Crystal, Symmetry, System, Functional, Remark, Result, observed
CsInCl2, R-3m, -, M06-SX, -, calculated bandgap 3.6 eV, -
AuCd-type MoPt, -, uniaxial strain ε = +1% along [001], HSE06, without LO-TO splitting, highest optical phonon frequency at Γ 225 cm⁻¹, -
Hf2CN4, P-3m1, -, BEEF-vdW, -, directionally averaged hole effective mass (harmonic mean) 1.247 m0, -
Lu4SnN2S, P-6m2, -, PBEsol, -, calculated bandgap 0.0 eV, -
PtRhCu2, Cmmm, at the lattice parameters of PtAgCu2, HSE06, -, net magnetization 0.4 μ_B/atom, -
NbS, P-6m2, +2% (10-10) biaxial strain, LDA, -, atomic volume 15 Å³ per atom, unstrained NbS (P-6m2): volume 15.55 Å³/atom (diffraction)
hcp Ru, P6_3/mmc, -, LDA (VWN)+SOC, -, N(E) within ~0.2 eV of E_F 0.805 states/eV per atom; average band velocity magnitude at E_F 6.482 10⁵ m/s, -
YZn2Al2, I4/mmm, -, HSE06, -, incompressibility 83 GPa, -